{"compound": "Pd3Sn4", "space_group": "R-3m", "method": "HSE06", "computed E_gap [eV]": 0.0}
{"compound": "LaLiF4", "space_group": "P4/mmm", "method": "HSE06", "computed E_gap [eV]": 8.9}
{"compound": "USbTe", "space_group": "P4/nmm", "method": "r²SCAN", "computed E_gap [eV]": 0.0, "expt.": "band gap 0 eV (a metal, no gap)"}
{"compound": "YbMn2Ge2", "space_group": "I4/mmm", "system": "+1.6% biaxial strain in the (001) plane", "method": "LDA+SOC", "remark": "not the ground state; 4f levels left out", "computed E_gap [eV]": 0.0}
{"compound": "Mg3ZnGa2P2N8", "space_group": "P1", "method": "HSE06", "computed E_gap [eV]": 4.0}
{"compound": "RbCuWO4", "space_group": "I-4", "system": "+3% biaxial strain in the (001) plane, other dimensions held", "method": "HSE06", "computed E_gap [eV]": 3.0}
{"compound": "Cu4Mg2SiGeS8", "space_group": "Amm2", "method": "HSE06", "computed E_gap [eV]": 2.3}
{"compound": "Lu2AsSb", "space_group": "R-3m", "method": "HSE06", "computed E_gap [eV]": 0.0}